PBEsol predicts that L21 Fe<sub>2</sub>CrGa has a volume of 11.0 Å^3/atom. As measured, it has a volume of 12.35 Å³/atom (diffraction).
BEEF-vdW against the same mixture predicts that orthorhombic Nb<sub>3</sub>N<sub>5</sub> (space group Cmcm) (compare: mixture) has a BEEF-vdW energy relative to the mixture of competing phases of 61 meV per atom.